Simulation summary

T1-phase sodium niobate, -4.5% biaxial strain in the (001) plane; PBEsol; me*: 0.43 m_e
CsCd4As3 (space group #123); RPBE; calculated E_gap: 0.34 eV
3C-silicon carbide (space group #216); r2SCAN+SOC; calculated E_gap: 1.72 eV [experiment: band gap 2.3 eV]
Ge7Si5 (space group #156); PBEsol; cell volume per atom: 21.7 Å^3/atom